First-principles data

| Crystal | Symmetry | Case | Method | V/N [A^3/atom] | experimental value |
|---|---|---|---|---|---|
| antifluorite Li2S | Fm-3m | - | PBEsol | 15.1 | volume 15.62 Å³/atom (diffraction) |
| inverse perovskite Sr₃PbO | - | ε_biax = -1% in the (110) plane | vdW-DF2 | 29.0 | unstrained Sr3PbO (Pm-3m): volume 27.32 Å³/atom (diffraction) |
| ordered ScAl₀.₅In₀.₅ | Fm3̄m | - | AM05 | 20.3 | - |
| emplectite (CuBiS₂) | - | under 4.5 GPa | r2SCAN | 20.6 | CuBiS2 (Pnma) at ambient pressure: volume 21.85 Å³/atom (diffraction) |
| SrBeSbH | P3m1 | - | r2SCAN+D4 | 19.0 | - |
| CuAu₂Zn | P4/mmm | - | r2SCAN | 15.1 | - |
| MgHfPd₂ | Cmmm | - | SOGGA | 16.9 | - |
| MoRuHg | I4mm | - | PET-OMAD-S (machine-learned potential) | 16.2 | - |